[DFT (PBEsol)] HfNi2Ga in Fm-3m: volume per atom = 13 Å³/atom [observed: volume 13.81 Å³/atom (diffraction)]
[SevenNet-l3i5 (machine-learned potential)] ordered Mg0.5Hg0.5S in P-4m2, +2% isotropic strain within the (001) plane: volume per atom = 25 Å³/atom
[PBE+SOC] AuIn2 in Fm-3m: density of states N(E) averaged over approximately EF ± 0.2 eV = 0.360 states/eV per atom, mean Fermi velocity ⟨vF⟩ = 11.07 10⁵ m/s
[DFT (PBEsol)] Ti3NbN4 in Pm-3m: a-axis length = 4.256 Å, ρ = 6.300 g/cc, avg. NN distance rNN = 2.128 Å
[Stillinger-Weber (force field)] wurtzite zinc(II) sulfide: bulk elastic modulus = 80 GPa [observed: bulk modulus 76 GPa (single crystal)]
[PET-OMAD-S (machine-learned potential)] pyrite-type platinum diantimonide in Pa-3: bulk elastic modulus = 107 GPa
[revPBE] Cu3Au-type NbIr3: lowest q = 0 optical phonon frequency ν_opt (minus sign if imaginary) = 131.6 cm^-1
[DFT (PBEsol)] hexagonal ReB2 in P63/mmc, +0.5% uniaxial strain along [0001]: a-axis length = 2.890 Å, length of lattice vector c = 7.487 Å, ρ = 12.75 g/cc, avg. NN distance rNN = 1.955 Å, shortest center-to-vertex distance in the B coordination polyhedron = 1.817 Å, distance from boron to the furthest atom in its first coordination sphere = 1.817 Å [observed: unstrained ReB2 (P63/mmc): density 12.669 g/cm³ (X-ray); unstrained ReB2 (hexagonal ReB2, P63/mmc): a = 2.899 Å (synchrotron powder XRD)]
[DFT (PBE)] alpha-elemental tin in Fd-3m, pressure: 2 GPa: volume per atom = 35 Å³/atom [observed: Sn (Fd-3m) at ambient pressure: volume 34.19 Å³/atom (diffraction)]
[DFT (PBE)] α-aluminium hydride, -1% isotropic strain within the (10-10) plane: calculated electronic band gap = 2.0 eV [observed: unstrained AlH3 (R-3c): optical gap 3.72 eV (powder, UV-vis diffuse reflectance absorption edge)]
[DFT (PBEsol)] rock salt calcium monosulfide in Fm-3m, pressure: 4 GPa (remark: without LO-TO splitting): highest Γ-point phonon frequency = 260 cm^-1 [observed: CaS (Fm-3m) at ambient pressure: highest zone-centre phonon 232 cm⁻¹ (infrared spectroscopy)]
[DFT (r2SCAN)] Pt2In3 in P-3m1: volume per atom = 20 Å³/atom
[PET-OMAD-S (machine-learned potential)] hafnium(IV) silicate in I41/amd, pressure: 12 GPa (remark: without LO-TO splitting): highest Γ-point phonon frequency = 1072 cm^-1 [observed: HfSiO4 (I41/amd) at ambient pressure: highest zone-centre phonon 1018 cm⁻¹ (Raman spectroscopy)]
[PBEsol on HSE06 bands+SOC] ZnTe in F-43m, +1.6% biaxial strain in the (001) plane: 300 K electron mobility averaged over x, y and z = 1392 cm² V⁻¹ s⁻¹, mean μe in the strained plane at room temperature = 1386 cm² V⁻¹ s⁻¹, out-of-plane electron mobility at room temperature under in-plane strain = 1402 cm² V⁻¹ s⁻¹, one-third of the trace of the hole mobility tensor at room temperature = 211.6 cm² V⁻¹ s⁻¹, average hole mobility in the strained plane at room temperature = 181.2 cm² V⁻¹ s⁻¹, μh (300 K, perpendicular to the strained plane) = 272.3 cm² V⁻¹ s⁻¹ [observed: ZnTe (F-43m): hole mobility 0.01 m²/(V s) (300 K, p-type); unstrained ZnTe (sphalerite, F-43m): electron mobility 340 cm²/(V s) (298 K)]
[DFT (PBEsol)] silicon(IV) oxide in I41/amd: calculated electronic band gap = 6.0 eV [observed: SiO2 (amorphous): band gap 9.3 eV (photoconductivity)]
[DFT (PBE)] magnesium metasilicate ilmenite, pressure: 6 GPa: volume per atom = 9 Å³/atom [observed: MgSiO3 (R-3) at ambient pressure: volume 8.75 Å³/atom (diffraction)]